DFT results

* La4HfZrO10 [Amm2]: DFT-HSE06 computed largest energy gap near the Fermi level 5.117 eV, computed energy of the lowest unoccupied state relative to the highest occupied state 5.117 eV
* RbAuCl4 (rubidium tetrachloroaurate(III)) [C2/c]: DFT-HSE06 computed largest energy gap near the Fermi level 3.232 eV, computed energy of the lowest unoccupied state relative to the highest occupied state 3.232 eV; vs experimental value: optical gap = 2.37 eV (layered ABX4 type, monoclinic, powder absorption spectroscopy)